DFT results

PET-OMAD-S (machine-learned potential) gives ZrTe (P-6m2) (+2.4% uniaxial strain along [11-20]) a strain energy per atom of 4.338 meV/atom and a uniaxial stress σ (positive in tension) of 2.429 GPa.
HSE06+D3 gives monoclinic C₂₈H₁₆N₂ (C2/c, no. 15) (at 1.5 GPa) a calculated band gap of 2.11 eV.
EAM (force field) gives tetragonal WMo₂Ni₂ (I4mm, no. 107) (-1.6% uniaxial strain along [001]) (remark: doubtful: it relaxed to a cell whose proportions differ from the given one's by over 8%) a strain energy per atom of 2.034 meV/atom and a uniaxial stress σ (positive in tension) of -2.901 GPa.
DFT-PBEsol predicts that MgCrF6 (R-3) has a total magnetic moment per atom of 0.25 Bohr magnetons per atom.
SCAN+rVV10 predicts that tetragonal CsNa₂AsSe₄ (I4̄2m, no. 121) has an atomic volume of 31.3 Å³ per atom.
r2SCAN+D3(BJ) predicts that cubic Ne (Fm3̄m, no. 225) has a calculated band gap of 13.25 eV. Measurements on Ne (Fm-3m) find a band gap of 21.58 eV (at an unstated temperature, by optical transmission, on a film).
vdW-DF gives Nb3B4 (Immm) an atomic volume of 10.8 Å³ per atom. Experimentally, Nb3B4 (Immm) has a volume of 10.97 Å³/atom (diffraction).
DFT-r2SCAN gives triclinic Pd₂Au₈InSn (P1̄, no. 2) a unit-cell edge length a of 5.250 Å, a cell length b of 6.315 Å, a c of 7.063 Å, a theoretical density of 15.76 g cm⁻³, an average nearest-neighbor distance of 2.815 Å and a shortest center-to-vertex distance in the Sn coordination polyhedron of 2.807 Å.
HSEsol predicts that rhombohedral TmTlTe₂ (R3̄m, no. 166) (remark: not the ground state) has a maximum spin magnetic moment on a single atom of 1.966 μB.
DFT (LDA) predicts that tetragonal Cu₇Pb (I4/mmm, no. 139) has an electronic DOS in a window of about ±0.2 eV centered on the Fermi energy of 0.301 states/eV per atom.
PET-OMAD-S (machine-learned potential) gives Ga2Al4P5As (P3m1) an E_form of -0.49 eV atom⁻¹.
DFT-PBEsol gives monoclinic SnSb₂O₆ (C2/c, no. 15) an index of refraction n for 193 nm light of 2.095, a k at 193 nm of 1.080 and a lowest optical phonon frequency at Γ (imaginary shown as negative) of 63.27 cm-1.
DFT-HSE06 predicts that trigonal Hf₃GeSn₂ (P3m1, no. 156) (remark: doubtful: it includes the strain energy of another functional's geometry) has an E_form of 0.46 eV atom⁻¹.
DFT-r2SCAN gives rhombohedral Pb₆MoW₃O₁₈ (R3, no. 146) (on the lattice of Ba6MoW3O18) a mh* (harmonic average over directions) of 1.056 m_0.
M11-L predicts that triclinic Mg₄TeSeS₁₀ (P1̄, no. 2) has an electronic DOS in a window of about ±0.4 eV centered on the Fermi energy of 0.286 states/eV per atom.
PBEsol+SOC gives tetragonal Ru₄CoAu₄ (I4/mmm, no. 139) (-3.6% biaxial strain in the (100) plane) a total magnetic moment per atom of 0.32 Bohr magnetons per atom.
PET-OMat-S (machine-learned potential) predicts that hexagonal SrLa₂Ni₃Ag₃ (P6̄2m, no. 189) has a polycrystalline shear modulus in the Voigt-Reuss-Hill approximation of 9.96 GPa, a VRH-averaged elastic modulus E of 28.30 GPa, an elastic constant C11 of 83.40 GPa, an elastic constant C12 of 77.74 GPa, an elastic constant C13 of 43.47 GPa and an elastic constant C33 of 66.44 GPa.
BEEF-vdW gives Zn6S2Te3Se (P1) (at 1 GPa) a mh* (harmonic average over directions) of 0.278 m_0.
DFT-r2SCAN gives rhombohedral Cs₂K₂HgSb₂ (R3̄m, no. 166) (remark: without LO-TO splitting) a highest phonon wavenumber at q = 0 (without LO–TO splitting) of 190 cm-1.
DFT-r2SCAN predicts that orthorhombic Sb₂TeO₆ (Aea2, no. 41) has a calculated band gap of 0.96 eV.
DFT-r2SCAN gives monoclinic MgCd₂Sc₆Al₃ (C2/m, no. 12) (on the lattice of MgCd2Sc6In3) a Debye temperature from elastic constants of 358.1 K.
DFT-HSE06 gives rhombohedral LaYO₃ (R3̄, no. 148) a calculated direct band gap of 5.970 eV.
OFR2 gives hexagonal NbIrSi (P6̄2m, no. 189) (on the lattice of MoIrSi) a calculated band gap of 0.00 eV.
GFN1-xTB (tight binding) predicts that trigonal NbMo₃SSe₇ (P3m1, no. 156) has an electronic DOS in a window of about ±0.4 eV centered on the Fermi energy of 0.296 states/eV per atom.